DFT results

According to DFT-LDA, TiSi (Cmmm) (+1.5% uniaxial strain along [001], other dimensions held) has a density of states within about 0.2 eV of the Fermi level of 0.555 states/eV per atom, an energy relative to the unstrained cell of 2.008 meV/atom and a uniaxial stress, positive in tension of 4.015 GPa.
At the MACE-MPA-0 (machine-learned potential) level, GaLuGe (P-6m2) shows a volume of 19.6 Å³/atom.
At the DFT (PBEsol) level, a freestanding sheet of ordered PtS<sub>1.5</sub>Se<sub>0.5</sub> (remark: doubtful) shows an electron affinity of 4.33 eV.
At the PET-OMAD-S (machine-learned potential) level, Heusler TiFe2Sn (Fm-3m) (-1.5% biaxial strain in the (001) plane) shows an energy relative to the unstrained cell of 6.685 meV/atom and a mean in-plane stress, positive in tension of -5.445 GPa.
According to MACE-MPA-0+D3(BJ) (machine-learned potential), SnTiS<sub>3</sub>Se (P3m1) has a lowest optical phonon at the zone centre (negative if imaginary) of 29.12 cm⁻¹.
According to MEAM (force field), epsilon-Fe (+0.5% biaxial strain in the (0001) plane) has a lowest optical phonon at the zone centre (negative if imaginary) of 129.5 cm⁻¹.
At the DFT (PBE) level, HfO<sub>2</sub> (P6<sub>4</sub>22) (at 4 GPa) shows a volume of 16.6 Å³/atom. Experiment gives HfO2 (P21/c) at ambient pressure a volume of 11.53 Å³/atom (diffraction).
At the DFT (PBEsol) level, L12 MnNi3 (Pm-3m) (+1% biaxial strain in the (111) plane) shows a density of states at the Fermi level of 1.045 states/eV per atom, a mean Fermi velocity of 2.365 10⁵ m/s, a spin polarisation near the Fermi level of 3.16 %, a largest spin moment on one atom of 3.097 μB, an energy relative to the unstrained cell of 2.839 meV/atom and a mean in-plane stress, positive in tension of 4.275 GPa. As measured, unstrained MnNi3 (Pm-3m) has an ordered moment of 3.2 μB (for Mn, ordered alloy).
At the DFT (PBE) level, TaLuO<sub>4</sub> (P-4m2) (at 9 GPa) shows a lattice constant a of 3.524 Å, a lattice constant c of 5.203 Å, a density of 10.79 g/cm³, a mean distance to the nearest neighbour of 2.071 Å, a shortest distance from Lu to its first shell of neighbours of 2.125 Å and a longest distance from Lu to its first shell of neighbours of 2.125 Å. Experiment gives TaLuO4 (phase not stated) at ambient pressure a density of 9.75 g/cm³.
At the hybrid DFT (HSE06) level, a sheet of Sc2BiSbSe4Te2 (remark: doubtful) shows an ionization energy of 4.83 eV.
At the DFT (PBEsol) level, Cu2ZnSiO4 (P-3m1) shows a density of states within about 0.2 eV of the Fermi level of 0.365 states/eV per atom and a largest spin moment on one atom of 0.002 μB.
According to DFT (PBE), rocksalt PbSe (-2% biaxial strain in the (111) plane) has a volume of 29.4 Å³/atom. Experiment gives unstrained PbSe (Fm-3m) a volume of 28.45 Å³/atom (120 K, diffraction).
According to DFT-LDA, ScBN<sub>2</sub> (P4/mmm) has an elastic constant C13 of 145.3 GPa, an elastic constant C33 of 387.9 GPa and an elastic constant C44 of 118.8 GPa.
At the PET-OMat-S (machine-learned potential) level, PbVCSn (P3m1) (at 12 GPa) shows a volume of 18.0 Å³/atom.
According to MACE-MPA-0+D3(BJ) (machine-learned potential), YIn2AlN4 (I4/mmm) has a lowest optical phonon at the zone centre (negative if imaginary) of -328.9 cm⁻¹.
According to GW (G0W0 from PBE), 2H-WTe<sub>2</sub> (P6<sub>3</sub>/mmc) has a calculated smallest direct gap of 1.316 eV.
At the rev-vdW-DF2 level, Pb<sub>3</sub>Si<sub>3</sub>C<sub>4</sub>Ge<sub>2</sub> (P3m1) (-2% uniaxial strain along [1-100]) shows a lattice constant a of 3.366 Å, a lattice constant c of 21.23 Å, a density of 7.074 g/cm³, a mean distance to the nearest neighbour of 2.146 Å, a shortest distance from Si to its first shell of neighbours of 1.875 Å and a longest distance from Si to its first shell of neighbours of 2.456 Å.
According to SevenNet-0 (machine-learned potential), α-quartz-type BAsO<sub>4</sub> has a volume of 10.9 Å³/atom. When BAsO4 (P3121) is measured, the volume is 10.25 Å³/atom (diffraction).
At the DFT (r2SCAN) level, Ba8Sb4OH2 (I4/mmm) shows a shear modulus (Hill average) of 21.77 GPa, a Young's modulus (Hill average) of 54.08 GPa, an elastic constant C11 of 67.45 GPa, an elastic constant C12 of 19.94 GPa and an elastic constant C13 of 17.19 GPa.
According to AM05, PtCoGeSi (P2<sub>1</sub>) (+2.4% uniaxial strain along [100]) has a density of states within about 0.2 eV of the Fermi level of 0.548 states/eV per atom.
According to SevenNet-l3i5 (machine-learned potential), HfSrI<sub>2</sub> (P-3m1) has a volume of 29.5 Å³/atom.
According to MACE-MPA-0 (machine-learned potential), Sc<sub>2</sub>YLaO<sub>6</sub> (P-3m1) (+3% biaxial strain in the (10-10) plane) has an energy relative to the unstrained cell of 15.73 meV/atom and a mean in-plane stress, positive in tension of 5.598 GPa.
At the HSE06@PBE level, MoHfNa<sub>2</sub>O<sub>6</sub> (R3) shows a calculated band gap of 3.62 eV.
At the DFT (r2SCAN) level, AuCs (Pm-3m) (-1.5% uniaxial strain along [111]) shows a hole mass (harmonic mean over directions) of 0.136 m_e.